crystal	space group	system	method	work function [eV]	measured
trigonal NiCo2Fe3(11-20) surface	P-3m1	4.0 Å thick film	PBE	4.76	-
Cs	-	slab cut parallel to the (110) plane, approximately 8 Å thick	r2SCAN+D3(BJ)	1.99	-
monoclinic Mo6W(110) surface	C2/m	8.7 Å thick film	r2SCAN	4.34	-
hcp Ti(10-10) surface	-	5.0 Å thick film	LDA	4.00	Ti (P63/mmc): work function 4.33 eV (clean surface in vacuum)
cubic MnBe3(111) surface	Pm-3m	7.4 Å thick film	LDA	5.37	-
rhombohedral Al2NP(11-20) surface	R-3m	7.8 Å thick film	r2SCAN	4.71	-
orthorhombic WTa(010) surface	Cmm2	9.2 Å thick film	LDA	4.62	-
trigonal NbZr2N3(10-10) surface	P-3m1	5.5 Å thick film	PBE	3.17	-
orthorhombic SnCu3(100) surface	Pmmn	6.5 Å thick film	r2SCAN	4.62	-
orthorhombic PdPtGeSi(100) surface	Pmn21	3.6 Å thick film	PBEsol	4.83	-
hexagonal PbAgY(10-10) surface	P-62m	6.5 Å thick film	PBE	3.28	-
B2 AlNi(110) surface	Pm-3m	10.1 Å thick film	PBEsol	4.84	work function 4.8 eV (single crystal, (110) face)